Simulation summary

r²SCAN predicts that In5Ag2 (space group No. 12) has an E_form of 0.02 eV atom⁻¹.

HSE gives Ga2SeTe2 (space group No. 166) a calculated band gap of 0.00 eV. As measured, Ga2SeTe2 (defect zincblende with ordered vacancy planes, F-43m) has a band gap of 1.22 eV (optical transmission and reflectance).

M08-HX gives B6P5As (space group No. 8) a calculated minimum direct band gap of 4.251 eV.

LDA+SOC predicts that Ta2Ru4CoNi (space group P4/mmm) (-3% uniaxial strain along [001]) has an electronic DOS in a window of about ±0.2 eV centered on the Fermi energy of 1.082 states/eV per atom.

r²SCAN gives CdCaOS (space group No. 186) (uniaxially strained by +1.5% along [0001], zero transverse strain) a m_h* (harmonic average over directions) of 0.563 m_0.

r²SCAN gives GeSi6C7 (space group No. 44) an E_form of -0.26 eV atom⁻¹.

r²SCAN predicts that TiV2CrC4 (space group R3m) (-0.75% biaxial strain in the (0001) plane) has an electronic DOS in a window of about ±0.2 eV centered on the Fermi energy of 0.461 states/eV per atom, a strain energy of 2.074 meV atom⁻¹ and a ⟨σ_∥⟩ (tension positive) of -5.050 GPa.

r²SCAN gives BiInCsH (space group No. 156) (+2% isotropic strain within the (0001) plane) an optical absorption threshold at 10 per micron of 1.471 eV, a 589 nm reflectivity of 32.01 %, a n(589 nm) of 3.356, a 589 nm extinction coefficient of 0.877, a n(193 nm) of 0.817 and a 193 nm extinction coefficient of 1.670.

WC predicts that ZnBeTe2 (space group No. 115) (+1.5% isotropic strain within the (001) plane) has a calculated band gap of 1.78 eV.

r²SCAN gives CoTi5 (space group No. 65) (remark: without LO-TO splitting) a maximum zone-center phonon frequency (no LO-TO splitting) of 274 cm⁻¹.

r²SCAN gives Cu6Fe2ZrS8 (space group P-4m2) (remark: not the ground state) a spin polarization near the Fermi level of 28.41 % and a largest local spin magnetic moment μ_spin of 3.220 μ_B.

r²SCAN gives ZrHf3O8 (space group No. 115) a mass per unit volume of 9.472 g/cc, a mean NN distance of 2.057 Å, a lattice constant a of 3.571 Å, a c lattice constant of 10.37 Å and an average distance from the Zr site to its 8 nearest neighbors of 2.229 Å.

r2SCAN0 predicts that Ta2BaSe2S4 (space group No. 8) (at p = 2 GPa) has a calculated band gap of 2.52 eV.

LDA predicts that ZrHf (space group No. 187) (+3% isotropic strain within the (0001) plane) has an average volume per atom of 22.1 A^3/atom.

GGA-PBEsol predicts that L12 Pd3Y has an electronic DOS in a window of about ±0.2 eV centered on the Fermi energy of 0.547 states/eV per atom and an average Fermi velocity of 4.194 10⁵ m/s.

HSE predicts that a 2D form of SnTiTeS3 has a calculated band gap of 0.00 eV.

HSE predicts that scheelite-type WPbO4 (space group No. 88) has an E_form of -1.89 eV atom⁻¹. Experiment gives WPbO4 (I41/a) a formation enthalpy of -1122 kJ/mol, or -1.938 eV/atom (298 K).

HSE gives Ag3PdLa4 (space group No. 25) (+0.75% isotropic strain within the (001) plane) an electronic DOS in a window of about ±0.2 eV centered on the Fermi energy of 0.738 states/eV per atom, a strain energy of 0.505 meV atom⁻¹ and a ⟨σ_∥⟩ (tension positive) of 0.376 GPa.

r2SCAN+D3(BJ)-ATM gives C10H8I2N2Pt (space group No. 15) (at p = 1 GPa) an average volume per atom of 12.1 A^3/atom. Experimentally, C10H8I2N2Pt (C2/c) at ambient pressure has a volume of 13.24 Å³/atom (295 K, diffraction).

GGA-PBEsol predicts that RbIF (space group I4/mmm) has a calculated band gap of 1.40 eV.

r²SCAN predicts that CGe11Si2 (space group No. 160) has an E_form of 0.20 eV atom⁻¹.

rev-vdW-DF2 predicts that Ir3NbV2 (space group No. 123) has an E_form of -0.52 eV atom⁻¹.

HSE predicts that Pb2Rb2AsP (space group No. 160) (in the unit cell of Cs2Pb2AsP) has a mean NN distance of 3.001 Å and an average distance from the Rb site to its 3 nearest neighbors of 3.376 Å.

PET-OMat-S (machine-learned potential) predicts that Ti2CSb (space group No. 194) has a lowest q = 0 optical phonon frequency ν_opt (minus sign if imaginary) of 79.81 cm⁻¹.

r²SCAN gives Ag4Fe2Sn2Se7S (space group Pm) (at 2 GPa) a net magnetization of 0.00 μ_B/atom.

GGA-PBEsol gives Zr2In2C (space group R-3m) an average volume per atom of 19.6 A^3/atom.

rVV10 predicts that C5H4Br2OS2 (space group No. 15) (at p = 1 GPa) (remark: without LO-TO splitting) has a maximum zone-center phonon frequency (no LO-TO splitting) of 3122 cm⁻¹.

r²SCAN predicts that Zr8Y (space group No. 191) (in the unit cell of ScZr8) has a mean NN distance of 2.911 Å and an average distance from the Y site to its 14 nearest neighbors of 3.330 Å.

MACE-MPA-0 (machine-learned potential) predicts that In8AuSc2 (space group No. 123) (remark: without LO-TO splitting) has a maximum zone-center phonon frequency (no LO-TO splitting) of 162 cm⁻¹.

GGA-PBEsol gives CdHg4Se3STe (space group C2221) (+1% biaxial strain in the (010) plane) a strain energy of 0.742 meV atom⁻¹ and a ⟨σ_∥⟩ (tension positive) of 0.405 GPa.

sX-LDA predicts that Pt2Zr3Se10 (space group No. 12) has a calculated minimum direct band gap of 0.798 eV.

DSH predicts that Mg2SnSiN4 (space group I-42m) (+0.5% uniaxial strain along [001]) has a calculated band gap of 3.25 eV.